Task: estimate the r²SCAN result for CaZnCdWO6 (R3).
Answer: volume 12.6 Å³ per atom

Task: estimate the MACE-MPA-0 (machine-learned potential) result for InLuO3 (R3c).
Answer: volume 13.5 Å³ per atom

Task: estimate the r²SCAN+D3(BJ) result for Bi3Sb2ScSe9 (P3m1).
Answer: volume 27.5 Å³ per atom

Q: What does r²SCAN give for BeZnSnGeP4 (Ama2)?
A: The volume is 20.0 Å³ per atom.

Q: What does PET-OMat-S (machine-learned potential) give for Ge2Li4MnNiS8 (Amm2)?
A: The volume is 20.1 Å³ per atom.

Q: What does GGA-PBEsol give for Mo3Ta (Immm)?
A: The volume is 15.8 Å³ per atom.

Task: estimate the HSE06 result for Au6MgTa (P4/mmm) ((100) in-plane biaxial strain of -1.2%).
Answer: volume 17.6 Å³ per atom

Experimentally, unstrained CrGa (R-3m) has a volume of 13.78 Å³/atom (diffraction).
Q: What does GGA-PBEsol give for CrGa (Pm-3m) (-0.8% axial strain in the [111] direction)?
A: The volume is 13.7 Å³ per atom.

Experiment gives unstrained LaNiO3 (R-3c) a volume of 11.25 Å³/atom (diffraction).
Task: estimate the GGA-PBEsol result for LaNiO3 (R-3c) (-1.2% axial strain in the [1-100] direction) (remark: doubtful: the cells may differ in a second way, such as a distortion that only some of them made, so their differences needn't come from the stated change).
Answer: volume 10.9 Å³ per atom

Q: What does r²SCAN give for LaIr2AsSi (I4mm)?
A: The volume is 18.0 Å³ per atom.

Q: What does r²SCAN give for PtAgCuAl (Pmmm)?
A: The volume is 14.4 Å³ per atom.

In the lab, GeTe (Fm-3m) at ambient pressure shows a volume of 27.27 Å³/atom (diffraction).
Task: estimate the rev-vdW-DF2 result for cubic germanium monotelluride (under 2 GPa).
Answer: volume 25.8 Å³ per atom